| Compound | Space group | System | Method | Remark | Result | expt. |
|---|---|---|---|---|---|---|
| Ba2TeI2 | R-3m, rhombohedral | - | rVV10 | - | formation energy per atom -1.99 eV/atom | - |
| LiSbAs2 | I-42d, tetragonal | - | MACE-MPA-0 (machine-learned potential) | - | C44 6.34 GPa; νH 0.422; speed of sound (longitudinal, polycrystalline) 3.218 km/s; polycrystalline shear wave velocity 1.179 km/s; elastic-constant Debye temperature TD 133.3 K | - |
| ordered CdSe0.5Te0.5 | P4/mmm, tetragonal | - | MS2 | - | formation energy per atom -0.35 eV/atom | - |
| ordered InP0.25As0.25Sb0.5 | R3m, rhombohedral | at 1 GPa | MACE-MPA-0+D3(BJ) (machine-learned potential) | - | atomic volume 30.2 Å³/atom | - |
| ordered In0.25Ga0.75P0.5Sb0.5 | Pm, monoclinic | -4.5% uniaxial strain along [100] | PBEsol+D3(BJ) | - | calculated VBM–CBM gap 0.00 eV | - |
| ilmenite CoVO3 | R-3, rhombohedral | - | r2SCAN | - | net magnetic moment μ 0.80 μB/atom | - |
| C49 hafnium digermanide | - | - | HSE06 | - | lowest zone-center optical phonon frequency (negative if imaginary) 79.42 cm^-1 | - |
| CaHg4S3Te2 | R3m, rhombohedral | - | LDA | doubtful: it includes the strain energy of another functional's geometry | formation energy per atom -0.36 eV/atom | - |
| ordered Zr1.5Ti0.5PSe2 | Pm, monoclinic | - | rVV10 | - | atomic volume 22.1 Å³/atom | - |
| Sn2PbSTe2 | Cm, monoclinic | - | r2SCAN | doubtful: this method may have relaxed the cell to another structure than the given one | highest Γ-point phonon frequency of the simulation cell 200.4 cm^-1 | - |
| ordered GaP0.2As0.2Sb0.6 | R3m, rhombohedral | - | HSE06 | - | atomic volume 25.9 Å³/atom | - |
| CoPt3 | C2/m, monoclinic | - | PBEsol+SOC | - | net magnetic moment μ 0.67 μB/atom | Co0.25Pt0.75 (Pm-3m): saturation moment per atom = 0.7 μB |
| Ge3O4 | Pbam | - | r2SCAN | without LO-TO splitting | highest Γ-point phonon frequency 699 cm^-1 | - |
| Ti3Cu | P4/mmm, tetragonal | - | WC | - | calculated VBM–CBM gap 0.00 eV | - |
| MgGeN2 | R-3m | -1% biaxial strain in the (10-10) plane | r²SCANh | - | calculated Eg (direct) 4.349 eV | MgGeN2 (Pna21): band gap = 4.28 eV (film, optical transmittance) |
| SiO2 | C2 | - | r2SCAN | - | lowest zone-center optical phonon frequency (negative if imaginary) 49.06 cm^-1; orientationally averaged electronic relative permittivity εr,∞ 1.976; polarization-averaged long-wavelength refractive index 1.406 | SiO2 (amorphous): electronic permittivity = 2.098 (extrapolated from visible refractive index, refractive index dispersion), refractive index = 1.46 (glass) |
| MgZrIrGa | F-43m, cubic | - | LDA | - | atomic volume 15.7 Å³/atom | - |
| C4VMo7 | P3m1, trigonal | - | RPA@r²SCAN | - | CV2–CMo2 mixing energy (P-3m1 endmembers as reference) -5.337 meV atom⁻¹ | - |
| AgCuHgGeSe4 | I-4 | +1% biaxial strain in the (100) plane | r2SCAN | - | cell length c 11.45 Å; calculated density 6.322 g cm⁻³; ⟨dNN⟩ 2.472 Å; shortest Ag–X distance (X in the first shell) 2.630 Å; longest Ag bond length in the first coordination shell 2.634 Å; (100) out-of-plane strain -1.362 % | - |
| Ba3P2O8 | R-3m | +4.5% shear strain between [1-100] and [11-20] | HISS | - | calculated Eg (direct) 7.915 eV | - |
| Cd2HgSe3 | Cc | +1.5% biaxial strain in the (001) plane, other dimensions held | MACE-MPA-0 (machine-learned potential) | - | lowest zone-center optical phonon frequency (negative if imaginary) 27.30 cm^-1 | - |
| Sc5SbP4 | Immm | on the lattice of Y5SbP4 | MACE-MPA-0 (machine-learned potential) | - | lowest zone-center optical phonon frequency (negative if imaginary) 17.84 cm^-1 | - |
| PtPdCd | C2/m | - | PBEsol | without LO-TO splitting | highest Γ-point phonon frequency 198 cm^-1 | - |
| Ru3Mo3N4 | P4mm, tetragonal | - | PBEsol | - | atomic volume 11.0 Å³/atom | - |